VFe6Co5 (Cmmm), +4.5% shear strain between [100] and [010] by revPBE (remark: doubtful) -> net magnetization 1.91 μ_B/atom
Fe3CoB2 (Fmm2) by PBE+rVV10L -> net magnetization 1.06 μ_B/atom
pyrophanite (TiMnO3) (R-3) by DFT (PBEsol) (remark: not the ground state) -> net magnetization 1.00 μ_B/atom
L12 Fe<sub>3</sub>Ga (Pm-3m, No. 221) by AM05 -> net magnetization 1.74 μ_B/atom
LiFe<sub>6</sub>Ga<sub>4</sub> intermetallic (R-3m, No. 166) by WC -> net magnetization 1.05 μ_B/atom
NiPS3 (C2/m), +3% biaxial strain in the (001) plane by PBEsol+U -> net magnetization 0.00 μ_B/atom
CaAgVO4 (Cmcm) by r2SCAN meta-GGA -> net magnetization 0.00 μ_B/atom
Pb<sub>3</sub>SnRu<sub>2</sub>O<sub>9</sub> (lead tin ruthenium oxide) (P4/mmm, No. 123) by vdW-DF2 -> net magnetization 0.24 μ_B/atom
Mn<sub>3</sub>Co<sub>2</sub>O<sub>5</sub> (manganese cobalt oxide) (R-3m, No. 166) by DFT (PBE) -> net magnetization 1.87 μ_B/atom
ScBiFe<sub>2</sub>O<sub>6</sub> (scandium bismuth iron oxide) (C2/m, No. 12) by r2SCAN meta-GGA -> net magnetization 0.56 μ_B/atom
Cr<sub>4</sub>OS<sub>3</sub>Br<sub>4</sub> (Pmm2, No. 25) by r2SCAN meta-GGA -> net magnetization 1.00 μ_B/atom
VCrSe2 (C2/m), +2.4% uniaxial strain along [010] by DFT (PBE) -> net magnetization 0.00 μ_B/atom
VZrS<sub>2</sub>Se<sub>2</sub>, isolated sheet by PW91 -> net magnetization 0.18 μ_B/atom
CrSb2 (Fdd2), +3% biaxial strain in the (010) plane by DFT-LDA -> net magnetization 0.00 μ_B/atom; vs expt.: unstrained CrSb2 (I4/mcm): saturation moment per atom 0.4 μB (saturation moment)
Gd<sub>2</sub>Ir<sub>2</sub>O<sub>5</sub>S<sub>2</sub> (I4/mmm, No. 139) by PBE+U -> net magnetization 1.39 μ_B/atom
cubic SrCoO<sub>3</sub> by DFT (PBEsol) -> net magnetization 0.49 μ_B/atom; vs expt.: net moment 0.5 μB/atom (on a bulk sample)
MnFe2CoNi8 (Pmm2), +2.4% uniaxial strain along [010], other dimensions held by RPBE -> net magnetization 1.33 μ_B/atom
Na2NiO2 (I4/mmm) by WC (remark: not the ground state) -> net magnetization 0.40 μ_B/atom
Mg<sub>2</sub>TiMnO<sub>6</sub> (magnesium titanium manganese oxide) (P4/mmm, No. 123) by WC (remark: not the ground state) -> net magnetization 0.30 μ_B/atom
CsCl-type NiMn, -4.5% strain applied along the [111] axis by rSCAN -> net magnetization 2.32 μ_B/atom
GdZnTl (P63/mmc), +1.6% biaxial strain in the (0001) plane by DFT (PBE) -> net magnetization 2.47 μ_B/atom
IrCo<sub>6</sub> intermetallic (Cmcm, No. 63) by r2SCAN meta-GGA -> net magnetization 1.72 μ_B/atom
FePdB<sub>2</sub> (iron palladium boride) (I-4m2, No. 119) by SCAN -> net magnetization 0.33 μ_B/atom
NaY<sub>2</sub>FeO<sub>6</sub> (sodium yttrium iron oxide) (R-3, No. 148), ε = +3% along [0001], all other strain components zero by r2SCAN meta-GGA -> net magnetization 0.30 μ_B/atom